{"compound": "LaPt4Zn", "space_group": "Cmmm", "method": "MACE-MPA-0 (machine-learned potential)", "mean atomic volume [Å³ per atom]": 19}
{"compound": "ZnTa2O6", "space_group": "C2", "lab value": "ZnTa2O6 (Pbcn): volume 11.32 Å³/atom (diffraction)", "method": "r²SCAN", "mean atomic volume [Å³ per atom]": 12}
{"compound": "Al3P2As", "space_group": "Imm2", "method": "GFN1-xTB (tight binding)", "mean atomic volume [Å³ per atom]": 21}
{"compound": "Au2ZrAl", "space_group": "P4/mmm", "method": "HISS", "mean atomic volume [Å³ per atom]": 18}
{"compound": "WMoSn", "space_group": "I4/mmm", "system": "biaxial ε∥ = +1%, (001) plane", "method": "HSE12s", "mean atomic volume [Å³ per atom]": 19}
{"compound": "TiSi2O6", "space_group": "P-31m", "method": "HSE", "mean atomic volume [Å³ per atom]": 9}
{"compound": "Y3Hg2In", "space_group": "P4/mmm", "method": "r²SCAN+SOC", "mean atomic volume [Å³ per atom]": 26}
{"compound": "AgAlSeTe", "space_group": "I212121", "method": "PET-MAD-S 1.6 (machine-learned potential)", "mean atomic volume [Å³ per atom]": 28}
{"compound": "MgPt2Al", "space_group": "I4/mmm", "method": "vdW-DF3-opt1", "mean atomic volume [Å³ per atom]": 15}
{"compound": "BAl2InN3P", "space_group": "Amm2", "method": "r²SCAN", "mean atomic volume [Å³ per atom]": 12}
{"compound": "InGa2BAs4", "space_group": "Cm", "method": "r²SCAN+D3(BJ)-ATM+SOC", "mean atomic volume [Å³ per atom]": 21}
{"compound": "Zn2NH", "space_group": "R-3m", "method": "PET-OMAD-S (machine-learned potential)", "mean atomic volume [Å³ per atom]": 10}
{"compound": "In2SnS", "space_group": "I-42d", "system": "uniaxial strain ε = +1.5% along [110]", "method": "HSE", "mean atomic volume [Å³ per atom]": 31}
{"compound": "TiPtCu2", "space_group": "Cmcm", "method": "SevenNet-0 (machine-learned potential)", "mean atomic volume [Å³ per atom]": 14}
{"compound": "GaAl3N3P", "space_group": "Amm2", "system": "at a pressure of 5 GPa", "method": "PET-OMat-S (machine-learned potential)", "mean atomic volume [Å³ per atom]": 13}
{"compound": "RhPt5", "space_group": "C2/m", "system": "+1.2% uniaxial strain along [100]", "method": "HSE", "mean atomic volume [Å³ per atom]": 15}
{"compound": "Mg2Sc2Au3Zn", "space_group": "P-4m2", "method": "HSE", "mean atomic volume [Å³ per atom]": 18}
{"compound": "ScPd2Zn3", "space_group": "P4mm", "method": "HSE", "mean atomic volume [Å³ per atom]": 16}
{"compound": "TiNiPd2", "space_group": "P4/mmm", "system": "at a pressure of 3 GPa", "method": "HSE", "mean atomic volume [Å³ per atom]": 13}
{"compound": "BaB2HfO6", "space_group": "R-3", "system": "uniaxial strain ε = +1% along [11-20]", "lab value": "unstrained BaB2HfO6 (R3c): volume 13.00 Å³/atom (295 K, diffraction)", "method": "GGA-PBEsol", "mean atomic volume [Å³ per atom]": 13}
{"compound": "HfCoNiSi3", "space_group": "R3m", "system": "at 6 GPa", "method": "r²SCAN-L", "mean atomic volume [Å³ per atom]": 14}
{"compound": "PbTi2O5", "space_group": "Pmmn", "method": "GGA-PBEsol", "mean atomic volume [Å³ per atom]": 14}
{"compound": "GeSi3", "space_group": "P-4m2", "system": "biaxial ε∥ = +0.75%, (001) plane", "method": "PET-OMAD-S (machine-learned potential)", "mean atomic volume [Å³ per atom]": 21}
{"compound": "Sr2NbO4", "space_group": "I4/mmm", "method": "HSE", "mean atomic volume [Å³ per atom]": 15}
{"compound": "Zr3NbN4", "space_group": "Pm-3m", "method": "PET-OMAD-S (machine-learned potential)", "mean atomic volume [Å³ per atom]": 11}
{"compound": "NaLiZnO2", "space_group": "P3m1", "method": "MACE-MPA-0 (machine-learned potential)", "mean atomic volume [Å³ per atom]": 11}
{"compound": "TaPt", "space_group": "P4/mmm", "method": "HISS", "mean atomic volume [Å³ per atom]": 16}
{"compound": "TaMo2N", "space_group": "C2/m", "method": "GGA-PBEsol", "mean atomic volume [Å³ per atom]": 13}
{"compound": "LiRhF4", "space_group": "Cmmm", "system": "uniaxial strain ε = -1.2% along [010]", "method": "PET-MAD-S 1.6 (machine-learned potential)", "mean atomic volume [Å³ per atom]": 11}
{"compound": "SrHg3Ga", "space_group": "I4mm", "system": "uniaxial strain ε = -0.75% along [100]", "method": "HSEsol", "mean atomic volume [Å³ per atom]": 24}
{"compound": "LaLuNb2S8", "space_group": "I-4", "method": "GGA-PBEsol", "mean atomic volume [Å³ per atom]": 23}
{"compound": "RbTlHgS2", "space_group": "P2/c", "method": "HSE", "mean atomic volume [Å³ per atom]": 39}